{"compound": "NbAs", "space_group": "I41md", "system": "-1% biaxial strain in the (001) plane", "method": "PBEsol", "a [Å]": 3.404, "unit cell dimension c [Å]": 11.72, "calculated density [g/cm3]": 8.209, "average nearest-neighbour interatomic distance [Å]": 2.595, "shortest As nearest-neighbour distance [Å]": 2.595, "longest As–X distance (X = first-shell neighbor) [Å]": 2.596, "experiment": "unstrained NbAs (I41md): a = 3.452, c = 11.68 Å (diffraction); unstrained NbAs (tetragonal, I41md): density 7.93 g/cm³"}
{"compound": "RhNiAl2", "space_group": "P4/mmm", "system": "-1.2% uniaxial strain along [001]", "method": "PBE", "a [Å]": 2.974, "unit cell dimension c [Å]": 5.800, "calculated density [g/cm3]": 6.979, "average nearest-neighbour interatomic distance [Å]": 2.537, "shortest Rh nearest-neighbour distance [Å]": 2.589, "longest Rh–X distance (X = first-shell neighbor) [Å]": 2.589}
{"compound": "hexagonal InMg₅", "space_group": "P6̄2m, hexagonal", "system": "-1.5% axial strain in the [0001] direction", "method": "PBE", "a [Å]": 5.582, "unit cell dimension c [Å]": 5.076, "calculated density [g/cm3]": 2.865, "average nearest-neighbour interatomic distance [Å]": 3.147, "shortest In nearest-neighbour distance [Å]": 3.148, "longest In–X distance (X = first-shell neighbor) [Å]": 3.223}
{"compound": "zinc-blende SiGe", "space_group": "F-43m", "method": "r2SCAN", "a [Å]": 5.545, "calculated density [g/cm3]": 3.924, "average nearest-neighbour interatomic distance [Å]": 2.401, "shortest Ge nearest-neighbour distance [Å]": 2.401, "longest Ge–X distance (X = first-shell neighbor) [Å]": 2.401}
{"compound": "monoclinic ordered In₀.₇₅Ga₀.₂₅N", "space_group": "Pm, monoclinic", "method": "PBEsol", "a [Å]": 5.588, "b [Å]": 3.439, "unit cell dimension c [Å]": 5.991, "calculated density [g/cm3]": 6.782, "average nearest-neighbour interatomic distance [Å]": 2.049, "conventional unit-cell parameter β [°]": 90.10}
{"compound": "orthorhombic InAlGa₂As₃Sb", "space_group": "Pmm2, orthorhombic", "system": "-4.5% (010) biaxial strain", "method": "PBEsol", "a [Å]": 3.956, "b [Å]": 8.672, "unit cell dimension c [Å]": 5.614, "calculated density [g/cm3]": 5.413, "average nearest-neighbour interatomic distance [Å]": 2.471, "shortest Al nearest-neighbour distance [Å]": 2.418}
{"compound": "orthorhombic AlGa₄P₄As", "space_group": "Imm2, orthorhombic", "system": "+1.6% (001) biaxial strain", "method": "PBEsol", "a [Å]": 3.944, "b [Å]": 3.944, "unit cell dimension c [Å]": 26.99, "calculated density [g/cm3]": 3.993, "average nearest-neighbour interatomic distance [Å]": 2.383, "shortest Al nearest-neighbour distance [Å]": 2.381}
{"compound": "tetragonal ordered ZnS₀.₈Se₀.₂", "space_group": "I4̄m2, tetragonal", "system": "+2.4% (001) biaxial strain", "method": "r2SCAN", "a [Å]": 3.943, "unit cell dimension c [Å]": 26.40, "calculated density [g/cm3]": 4.321, "average nearest-neighbour interatomic distance [Å]": 2.365, "shortest Se nearest-neighbour distance [Å]": 2.439, "longest Se–X distance (X = first-shell neighbor) [Å]": 2.439}
{"compound": "InGa2AlAs4", "space_group": "P-4m2", "method": "PBEsol", "a [Å]": 4.078, "unit cell dimension c [Å]": 11.55, "calculated density [g/cm3]": 5.022, "average nearest-neighbour interatomic distance [Å]": 2.480, "shortest As nearest-neighbour distance [Å]": 2.460, "longest As–X distance (X = first-shell neighbor) [Å]": 2.601}
{"compound": "monoclinic barium bismuthate", "space_group": "C2/m, monoclinic", "system": "+1% axial strain in the [010] direction", "method": "r2SCAN", "a [Å]": 10.62, "b [Å]": 6.212, "unit cell dimension c [Å]": 6.184, "calculated density [g/cm3]": 7.866, "average nearest-neighbour interatomic distance [Å]": 2.259, "shortest Bi nearest-neighbour distance [Å]": 2.126, "experiment": "BaBiO3 (perovskite, C2/m): a = 4.354 Å (pseudo-cubic cell parameter of monoclinic crystal, powder x-ray diffraction, on the paper's own axes); unstrained BaBiO3 (orthorhombic): density 7.88 g/cm³"}
{"compound": "Si6C4SnGe", "space_group": "P1", "system": "+0.5% biaxial strain in the (001) plane", "method": "r2SCAN", "a [Å]": 3.210, "b [Å]": 5.687, "unit cell dimension c [Å]": 9.199, "calculated density [g/cm3]": 4.095, "average nearest-neighbour interatomic distance [Å]": 2.007, "shortest Sn nearest-neighbour distance [Å]": 2.477}
{"compound": "rhombohedral AlYN₂", "space_group": "R3m, rhombohedral", "system": "P = 1.5 GPa", "method": "PBEsol", "a [Å]": 3.363, "unit cell dimension c [Å]": 17.03, "calculated density [g/cm3]": 4.298, "average nearest-neighbour interatomic distance [Å]": 1.982, "avg. NN distance at the Y site (4 neighbors) [Å]": 2.188}
{"compound": "tetragonal AgInSi₂O₆", "space_group": "I4̄2m, tetragonal", "method": "r2SCAN", "a [Å]": 5.027, "unit cell dimension c [Å]": 7.258, "calculated density [g/cm3]": 6.787, "average nearest-neighbour interatomic distance [Å]": 1.913}
{"compound": "rhombohedral Al₂B₂N₃As", "space_group": "R3m, rhombohedral", "system": "P = 1 GPa", "method": "rev-vdW-DF2", "a [Å]": 2.765, "unit cell dimension c [Å]": 37.55, "calculated density [g/cm3]": 3.858, "average nearest-neighbour interatomic distance [Å]": 1.750}
{"compound": "Fe2Si3", "space_group": "P-4c2", "method": "PBEsol", "a [Å]": 5.275, "unit cell dimension c [Å]": 8.377, "calculated density [g/cm3]": 5.583, "average nearest-neighbour interatomic distance [Å]": 2.198, "shortest Si nearest-neighbour distance [Å]": 2.182, "longest Si–X distance (X = first-shell neighbor) [Å]": 2.422}
{"compound": "orthorhombic Pb₂SbVO₆", "space_group": "Amm2, orthorhombic", "method": "PBEsol", "a [Å]": 8.077, "b [Å]": 5.623, "unit cell dimension c [Å]": 5.676, "calculated density [g/cm3]": 8.800, "average nearest-neighbour interatomic distance [Å]": 2.066}
{"compound": "trigonal ZrHf₂O₆", "space_group": "P3̄m1, trigonal", "method": "r2SCAN", "a [Å]": 3.573, "unit cell dimension c [Å]": 8.752, "calculated density [g/cm3]": 9.339, "average nearest-neighbour interatomic distance [Å]": 2.178, "shortest Zr nearest-neighbour distance [Å]": 2.195, "longest Zr–X distance (X = first-shell neighbor) [Å]": 2.214}
{"compound": "orthorhombic ZnHg₂Se₂Te", "space_group": "Immm, orthorhombic", "method": "PBEsol", "a [Å]": 3.957, "b [Å]": 5.686, "unit cell dimension c [Å]": 12.13, "calculated density [g/cm3]": 9.155, "average nearest-neighbour interatomic distance [Å]": 2.773}
{"compound": "orthorhombic V₃TaO₈", "space_group": "Amm2, orthorhombic", "system": "-0.5% axial strain in the [010] direction", "method": "PBEsol", "a [Å]": 5.923, "b [Å]": 5.692, "unit cell dimension c [Å]": 8.528, "calculated density [g/cm3]": 5.334, "average nearest-neighbour interatomic distance [Å]": 1.819, "shortest V nearest-neighbour distance [Å]": 1.681}
{"compound": "MnFeAs", "space_group": "P-62m", "system": "+1% biaxial strain in the (0001) plane", "method": "PBEsol", "a [Å]": 6.267, "unit cell dimension c [Å]": 3.305, "calculated density [g/cm3]": 8.228, "average nearest-neighbour interatomic distance [Å]": 2.391, "shortest As nearest-neighbour distance [Å]": 2.318, "longest As–X distance (X = first-shell neighbor) [Å]": 2.528, "experiment": "unstrained MnFeAs (P-62m): a = 6.263, c = 3.544 Å (diffraction)"}
{"compound": "trigonal ScLiS₂", "space_group": "P3m1, trigonal", "system": "+1% (0001) biaxial strain", "method": "PBE+D3(BJ)", "a [Å]": 3.966, "unit cell dimension c [Å]": 18.08, "calculated density [g/cm3]": 2.347, "average nearest-neighbour interatomic distance [Å]": 2.398, "shortest S nearest-neighbour distance [Å]": 2.307, "longest S–X distance (X = first-shell neighbor) [Å]": 2.794}
{"compound": "tetragonal copper(II) selenide (CuSe)", "space_group": "P4/nmm, tetragonal", "system": "+0.8% axial strain in the [110] direction", "method": "PBE+D3(BJ)", "a [Å]": 3.719, "unit cell dimension c [Å]": 5.226, "calculated density [g/cm3]": 6.550, "average nearest-neighbour interatomic distance [Å]": 2.426, "shortest Cu nearest-neighbour distance [Å]": 2.426, "longest Cu–X distance (X = first-shell neighbor) [Å]": 2.644, "experiment": "unstrained CuSe (P63/mmc): density 6 g/cm³"}
{"compound": "MnFe3", "space_group": "Cmmm", "method": "PBE", "a [Å]": 2.806, "b [Å]": 3.990, "unit cell dimension c [Å]": 8.043, "calculated density [g/cm3]": 8.204, "average nearest-neighbour interatomic distance [Å]": 2.439}
{"compound": "tetragonal ZnSn₄S₅", "space_group": "I4/mmm, tetragonal", "system": "P = 4.5 GPa", "method": "r2SCAN+rVV10", "a [Å]": 3.950, "unit cell dimension c [Å]": 27.94, "calculated density [g/cm3]": 5.335, "average nearest-neighbour interatomic distance [Å]": 2.511, "shortest Zn nearest-neighbour distance [Å]": 2.291, "longest Zn–X distance (X = first-shell neighbor) [Å]": 2.291}
{"compound": "orthorhombic Mn₂GdSrO₆", "space_group": "Cmmm, orthorhombic", "method": "PBE+U", "a [Å]": 7.684, "b [Å]": 7.912, "unit cell dimension c [Å]": 7.667}
{"compound": "delta′-Ti2N", "space_group": "I41/amd", "system": "-1.6% biaxial strain in the (001) plane", "method": "PBEsol", "a [Å]": 4.041, "unit cell dimension c [Å]": 8.855, "calculated density [g/cm3]": 5.042, "average nearest-neighbour interatomic distance [Å]": 2.028, "shortest N nearest-neighbour distance [Å]": 2.028, "longest N–X distance (X = first-shell neighbor) [Å]": 2.042, "experiment": "unstrained Ti2N (P42/mnm): density 4.91 g/cm³ (X-ray density); unstrained Ti2N (δ, I41/amd): a = 4.149, c = 8.786 Å"}
{"compound": "orthorhombic ordered AlAs₀.₅Sb₀.₅", "space_group": "Pmn2₁, orthorhombic", "system": "-1.5% axial strain in the [010] direction", "method": "PBEsol", "a [Å]": 4.193, "b [Å]": 8.273, "unit cell dimension c [Å]": 5.939, "calculated density [g/cm3]": 4.040, "average nearest-neighbour interatomic distance [Å]": 2.502, "shortest Sb nearest-neighbour distance [Å]": 2.634}
{"compound": "orthorhombic Bi₃VLa", "space_group": "Pbcm, orthorhombic", "method": "PBE", "a [Å]": 13.65, "b [Å]": 6.603, "unit cell dimension c [Å]": 6.344}
{"compound": "hexagonal Co₆ZrGe₆", "space_group": "P6/mmm, hexagonal", "method": "PBE", "a [Å]": 5.067, "unit cell dimension c [Å]": 7.773, "experiment": "a = 5.061, c = 7.808 Å (single crystal, X-ray diffraction)"}
{"compound": "CdCl2-type NiI2", "space_group": "R-3m", "method": "rev-vdW-DF2", "a [Å]": 3.921, "unit cell dimension c [Å]": 18.94, "calculated density [g/cm3]": 6.172, "average nearest-neighbour interatomic distance [Å]": 2.719, "experiment": "a = 3.892 Å (CdCl2 type), density 5.834 g/cm³ (hexagonal)"}
{"compound": "WTiO4", "space_group": "P2/c", "method": "PBE", "a [Å]": 4.741, "b [Å]": 5.644, "unit cell dimension c [Å]": 4.894, "calculated density [g/cm3]": 7.509, "average nearest-neighbour interatomic distance [Å]": 1.946, "conventional unit-cell parameter β [°]": 93.03}
{"compound": "Mn4Se3Te", "system": "sheet", "method": "PBEsol", "a [Å]": 3.631, "b [Å]": 6.997, "average nearest-neighbour interatomic distance [Å]": 2.365, "vertical height h between the lowest and highest atoms [Å]": 3.326}